DFT results

Q: What does DFT (PBEsol) give for a two-dimensional structure of MoReS2Se2?
A: The average nearest-neighbour interatomic distance is 2.418 Å, the vertical distance between the top and bottom atoms is 3.268 Å, the unit-cell edge length a is 3.138 Å, the b is 5.625 Å and the mean distance between the rhenium site and the 6 closest atoms is 2.466 Å.

Q: What does DFT (PBE) give for As2CdGe (space group Amm2) (+1% biaxial strain in the (001) plane)?
A: The atomic volume is 27.1 A^3/atom.

Q: What does DFT (PBE) give for InAlBi2 (space group P3m1) (remark: doubtful)?
A: The D(E) averaged from about 0.2 eV below to about 0.2 eV above E_F is 0.040 states/eV per atom.

Q: What does DFT (PBEsol) give for GeNbSi3Ti (space group C2)?
A: The enthalpy of formation is -0.60 eV/atom.

Task: estimate the PBE+D3(BJ) result for CaCl2 (space group R-3m) (remark: without LO-TO splitting).
Answer: highest-frequency Γ mode without LO–TO splitting 229 cm^-1

Task: estimate the PET-OMat-S (machine-learned potential) result for CoMgO2 (space group Pmn21) (+2% biaxial strain in the (010) plane).
Answer: atomic volume 12.5 A^3/atom

Task: estimate the DFT (PBEsol) result for NbO6RuSr2 (space group P4/mmm) (at 1.5 GPa).
Answer: unit-cell edge length a 5.591 Å, c-axis length 3.942 Å, ρ 6.269 g cm⁻³ and average nearest-neighbour interatomic distance 2.125 Å

Q: What does r2SCAN meta-GGA give for Ba3O9SnZr2 (space group P4/mmm)?
A: The hole effective mass (harmonic mean over directions) is 1.348 mₑ.

Task: estimate the MACE-MPA-0 (machine-learned potential) result for InGaAlSb3 (space group P3m1).
Answer: atomic volume 31.8 A^3/atom

Task: estimate the DFT (PBE) result for LuScAl2O6 (space group P4/mmm) (at 2.5 GPa).
Answer: atomic volume 9.7 A^3/atom

Task: estimate the DFT (PBE) result for N2O3Rb2SSe2 (space group Pm) (remark: doubtful).
Answer: CBM effective mass 1.24 mₑ

Task: estimate the DFT (PBE) result for AgBiO2 (space group R-3m) (+1% biaxial strain in the (0001) plane).
Answer: atomic volume 19.2 A^3/atom

Task: estimate the PW91 result for ilmenite-type MnNiO3 (space group R-3) (remark: not the ground state).
Answer: magnetic moment per atom 1.00 μB/atom
In experiments on it, the saturation moment per atom is 0.14 μB (ilmenite, approximate, per formula unit).

Q: What does DFT (PBEsol) give for O6SnSr2Ti (space group P4/mmm) (started as P4mm)?
A: The enthalpy of formation is -2.79 eV/atom.

Q: What does DFT (PBEsol) give for δ-MoN (space group P63mc)?
A: The D(E) averaged from about 0.4 eV below to about 0.4 eV above E_F is 0.404 states/eV per atom.

Task: estimate the DFT-LDA result for Cd6SSe2Te3 (space group C2/m).
Answer: D(E) averaged from about 0.4 eV below to about 0.4 eV above E_F 0.275 states/eV per atom

Task: estimate the DFT (PBE) result for CdHg4Se5 (space group I-4m2).
Answer: enthalpy of formation -0.28 eV/atom

Task: estimate the PET-OMat-S (machine-learned potential) result for P2SrV (space group I4/mmm).
Answer: compression modulus 73 GPa

Task: estimate the DFT (PBE) result for cubic perovskite O3PbTi (started as Pmmm).
Answer: ρ 8.082 g cm⁻³, average nearest-neighbour interatomic distance 2.146 Å, unit-cell edge length a 3.964 Å and smallest separation between any lead atom and another atom 2.803 Å
In the lab, O3PbTi (Pm-3m) shows a = 3.961 Å (cubic perovskite). In the lab, O3PbTi (tetragonal perovskite, P4mm) shows a density of 7.97 g/cm³.

Task: estimate the PET-OMAD-S (machine-learned potential) result for BaCaO6Ti2 (space group P4/mmm).
Answer: atomic volume 11.9 A^3/atom

Q: What does DFT (PBEsol) give for O6SnTi2 (space group C2) (+2% biaxial strain in the (001) plane)?
A: The atomic volume is 19.4 A^3/atom.

Task: estimate the PBE+D3(BJ) result for NbS2 (space group P-3m1).
Answer: C13 12.59 GPa, C33 67.79 GPa and C44 24.49 GPa

Q: What does DFT (PBE) give for HfO6PbSr2 (space group Fm-3m)?
A: The Hill shear modulus is 71.43 GPa, the polycrystalline Young's modulus (Hill) is 182.7 GPa, the C11 is 264.4 GPa, the C12 is 74.13 GPa and the C44 is 58.88 GPa.

Q: What does DFT (PBE) give for α-quartz O2Si (+0.5% biaxial strain in the (0001) plane)?
A: The atomic volume is 12.7 A^3/atom.
When unstrained O2Si (P3221) is measured, the volume is 12.56 Å³/atom (diffraction).